Computed values

1. 2H-WSSe [P6_3mc], sheet, number of layers: 2: LDA (VWN) theoretical band gap 0.99 eV; vs experiment: WSSe (P3m1): optical gap 1.84 eV (film, 1 layer, photoluminescence band centre)
2. GeSi3O8 [P-4], B substituting for Si (B_Si) (site 2 of 2), on 1 of 6 sublattice sites: r2SCAN meta-GGA (remark: doubtful: it includes the strain energy of another functional's geometry) substitution energy 4.80 eV
3. titanium monosilicide [Cmmm], neutral missing Si atom (v_Si), simulation box of 32 atoms: r2SCAN meta-GGA density of states within about 0.4 eV of the Fermi level 0.603 states/eV per atom
4. molybdic anhydride-II, sheet, 1L: r2SCAN meta-GGA electron affinity 6.64 eV; vs experiment: MoO3 (Pnma): electron affinity 6.4 eV
5. ZrTa [Cmmm], (010) surface, 9.5 Å film: DFT (PBEsol) surface energy 1.82 J/m2
6. NbWS2Se2 [P-6m2]: TPSS (remark: doubtful) density of states within about 0.4 eV of the Fermi level 0.392 states/eV per atom
7. TeSe [C2], (100) surface, 16.7 Å film: DFT (PBEsol) mean distance to the nearest neighbour 2.600 Å, distance between the film's outermost nuclei 14.84 Å, shortest distance between two atoms 2.535 Å
8. Mg3Cd3Zn6Se8S4 [Cm]: DFT (PBEsol) hole mass (harmonic mean over directions) 0.381 m_e, energy of mixing from MgCdZn2S4 and MgCdZn2Se4 in the P3m1 structure 2.604 meV/atom